DFT results

Within HSE06 hybrid DFT, Hf substituting for Bi (site 2 of 2) in BiTaO4 in P-1 (1 in 4) is found to have a calculated largest Eg near the Fermi energy of 3.821 eV, a calculated HOMO-LUMO gap of 0.000 eV, a total spin moment ms of the cell of 1 μB and a maximum spin magnetic moment on a single atom of 0.300 μB. When undoped BiTaO4 (P-1) is measured, the band gap is 2.77 eV (powder, UV-visible diffuse reflectance). A mercury dopant on an indium site (Hg_{In}) in In2 O7 Si2 in Fd-3m (1 in 8) was studied in r2SCAN meta-GGA, where its total spin moment ms of the cell equals 0.999 μB and its maximum spin magnetic moment on a single atom equals 0.117 μB. F1 Hf1 S2 Tl1 in P21/m was studied in HSE06 hybrid DFT, where its calculated bandgap energy equals 2.22 eV. Within HSE06 hybrid DFT, a neutral Ni vacancy in Ti2NiAl in P4/mmm (32-atom cell) is found to have a DOS within ~0.4 eV of EF of 0.761 states/eV per atom. Within PET-MAD-S 1.6 (machine-learned potential), Cl2 F1 Rb1 in Cm is found to have a lowest optical phonon frequency at Γ (imaginary shown as negative) of 54.66 1/cm. ordered Mg0.25Zn0.5Hg0.25Se0.5Te0.5 in Pm was studied in B1WC, where its enthalpy of mixing ΔH_mix from the Amm2 end members Zn3HgSe2Te2 and Mg3HgSe2Te2 equals 8.998 meV/atom. Within TASK, a neutral Ca-on-Sr antisite in SrCaMgPSb in Cc (30-atom cell) is found to have a calculated largest Eg near the Fermi energy of 1.916 eV and a calculated HOMO-LUMO gap of 1.916 eV. A cadmium dopant on a strontium site (Cd_{Sr}) in Cu1 O3 Sr2 in Immm (1 in 10) was studied in DFT (PBEsol), where its DOS within ~0.4 eV of EF equals 0.128 states/eV per atom. Within r2SCAN meta-GGA, the (100) surface of SrCaSi4 in I-4m2 (4.3 Å film) is found to have a DOS within ~0.2 eV of EF of 0.573 states/eV per atom. A lead dopant on a tantalum site (Pb_{Ta}) in Ta2GaC MAX phase (1 in 16) was studied in HSE06 hybrid DFT, where its ΔE_sub equals 5.66 eV. The (001) face of rock-salt CrN (6.1 Å film) was studied in PBEsol+DMFT (remark: not the ground state), where its max. long-lived d moment (PM state) equals 2.852 μB and its largest instantaneous d-electron local moment equals 3.086 μB. ordered Hf0.6Zr0.4Se2 in C2/m was studied in HSE06+D3, where its volume per atom equals 25.7 A^3/atom.